Calculated properties

| compound | symmetry | theory | result | measured |
|---|---|---|---|---|
| cubic Laves phase Ir2Ho | - | rVV10 | lattice constant a 7.631 Å | a = 7.49 Å (C15 Cu2Mg type) |
| rock-salt praseodymium monoarsenide | - | PBE0 | lattice constant a 6.082 Å | a = 6.009 Å (NaCl type) |
| delta-dinickel silicide | - | PBE+D3 | lattice constant a 4.918 Å; lattice constant b 3.701 Å; lattice constant c 7.008 Å | a = 5.001, b = 3.727, c = 7.054 Å (powder, Guinier X-ray diffraction, on the paper's own axes) |
| Fe2BP3O12 | P6_3/m | rev-vdW-DF2 | lattice constant a 8.040 Å; lattice constant c 7.467 Å | a = 8.035, c = 7.416 Å (293 K, diffraction) |
| AlNiY | P-62m | LAK | lattice constant a 6.991 Å; lattice constant c 3.968 Å | a = 7.04, c = 3.84 Å (ZrNiAl type) |
| HoRh2 | Fd-3m | RPBE | lattice constant a 7.579 Å | a = 7.426 Å (C15 Cu2Mg type) |
| cubic perovskite rubidium cobalt trifluoride | - | vdW-DF-cx | lattice constant a 4.109 Å | a = 4.141 Å (cubic perovskite, 298 K) |
| trinickel tetrasulfide | Fd-3m | optB86b-vdW | lattice constant a 9.402 Å | a = 9.476 Å (spinel) |
| Heusler Ru2TiSn | Fm-3m | optB86b-vdW | lattice constant a 6.254 Å | - |
| double perovskite WCaSr2O6 | P2_1/c | r2SCANh | lattice constant a 5.751 Å; lattice constant b 5.862 Å; lattice constant c 10.008 Å; cell angle β 125.24 degrees | a = 5.77, b = 5.854 Å (powder X-ray diffraction, on the paper's own axes) |
| bixbyite indium sesquioxide | - | DFT (PBEsol) | lattice constant a 10.162 Å | a = 10.117 Å (bixbyite) |
| lead tetroxide | P4_2/mbc | MS2 | lattice constant a 8.844 Å; lattice constant c 6.648 Å | a = 8.806, c = 6.564 Å (tetragonal) |